Q: What does HSE06 give for CdCu2S2SnTe2 in C2 (temperature: 300)?
A: The lattice thermal conductivity along c at 300 K by the Boltzmann equation in HSE06 is 3.98 W/(m K).

Q: What does HSE06 give for CuLa2RbS4 in Cmcm (temperature: 300)?
A: The lattice thermal conductivity along c at 300 K by the Boltzmann equation in HSE06 is 1.50 W/(m K).

Task: estimate the HSE06 result for As4CaGa2Sn in I-42m (temperature: 300).
Answer: lattice thermal conductivity along c at 300 K by the Boltzmann equation in HSE06 2.96 W/(m K)

Task: estimate the HSE06 result for CaO3 in Aea2 (temperature: 300).
Answer: lattice thermal conductivity along c at 300 K by the Boltzmann equation in HSE06 3.08 W/(m K)

Q: What does HSE06 give for chalcopyrite CuBSe2 in I-42d (temperature: 300)?
A: The lattice thermal conductivity along c at 300 K by the Boltzmann equation in HSE06 is 7.06 W/(m K).

Q: What does HSE06 give for fluorite ceric oxide (temperature: 300)?
A: The lattice thermal conductivity along c at 300 K by the Boltzmann equation in HSE06 is 13.36 W/(m K).
Experiment gives it a thermal conductivity of 11.5 W/(m K) (ceramic, 310.9 K, bulk density 6.20 g/cm3).

Q: What does HSE06+D3 give for Hf2Se3S3 in Pm (temperature: 300)?
A: The lattice thermal conductivity along c at 300 K by the Boltzmann equation in HSE06 is 1.68 W/(m K).

Q: What does HSE06 give for Cd2SeTe2Zn in Cm (temperature: 300)?
A: The lattice thermal conductivity along c at 300 K by the Boltzmann equation in HSE06 is 5.17 W/(m K).

Q: What does HSE06 give for AlAsMg2N4 in Pmn21 (temperature: 300)?
A: The lattice thermal conductivity along c at 300 K by the Boltzmann equation in HSE06 is 74.18 W/(m K).

Q: What does HSE06 give for chalcopyrite As2BeSi (temperature: 300)?
A: The lattice thermal conductivity along c at 300 K by the Boltzmann equation in HSE06 is 140.45 W/(m K).

Q: What does HSE06 give for 3R-AgO2Sc (temperature: 300)?
A: The lattice thermal conductivity along c at 300 K by the Boltzmann equation in HSE06 is 32.86 W/(m K).

Task: estimate the HSE06 result for MgHgTe2 in I-42d (temperature: 300).
Answer: lattice thermal conductivity along c at 300 K by the Boltzmann equation in HSE06 1.20 W/(m K)

Q: What does HSE06 give for AsInSeZn in Pmn21 (temperature: 300)?
A: The lattice thermal conductivity along c at 300 K by the Boltzmann equation in HSE06 is 9.58 W/(m K).

Q: What does HSE06 give for BaCuS3Sc in Cmcm (temperature: 300)?
A: The lattice thermal conductivity along c at 300 K by the Boltzmann equation in HSE06 is 2.42 W/(m K).

Q: What does HSE06 give for MgTe5Zn4 in I-4 (temperature: 300)?
A: The lattice thermal conductivity along c at 300 K by the Boltzmann equation in HSE06 is 14.08 W/(m K).

Task: estimate the HSE06 result for AgSbTe in Pnma (temperature: 300).
Answer: lattice thermal conductivity along c at 300 K by the Boltzmann equation in HSE06 1.22 W/(m K)

Task: estimate the HSE06 result for SrMg5O6 in C2/m (temperature: 300).
Answer: lattice thermal conductivity along c at 300 K by the Boltzmann equation in HSE06 4.00 W/(m K)

Q: What does HSE06 give for Pb2PtO6 in Pnnm (temperature: 300)?
A: The lattice thermal conductivity along c at 300 K by the Boltzmann equation in HSE06 is 13.62 W/(m K).

Task: estimate the HSE06 result for chalcopyrite copper gallium ditelluride (temperature: 300).
Answer: lattice thermal conductivity along c at 300 K by the Boltzmann equation in HSE06 10.32 W/(m K)
Experimentally, it has a thermal conductivity of 6.7 W/(m K) (300 K, less the electrons' part, lattice part).

Q: What does HSE06 give for Ga3AlP4 in P-43m (temperature: 300)?
A: The lattice thermal conductivity along c at 300 K by the Boltzmann equation in HSE06 is 62.93 W/(m K).

Q: What does HSE06 give for LuTiTaO6 in P21/c (temperature: 300)?
A: The lattice thermal conductivity along c at 300 K by the Boltzmann equation in HSE06 is 2.38 W/(m K).

Q: What does HSE06 give for BeCdS2 in I-42d (temperature: 300)?
A: The lattice thermal conductivity along c at 300 K by the Boltzmann equation in HSE06 is 7.88 W/(m K).

Q: What does HSE06 give for As2MgSr2 in Ibam (temperature: 300)?
A: The lattice thermal conductivity along c at 300 K by the Boltzmann equation in HSE06 is 2.79 W/(m K).

Q: What does HSE06 give for ilmenite magnesium titanium trioxide (temperature: 300)?
A: The lattice thermal conductivity along c at 300 K by the Boltzmann equation in HSE06 is 10.48 W/(m K).
Measurements on it find a thermal conductivity of 6.7 W/(m K) (ceramic, 298 K, 1.7% porosity).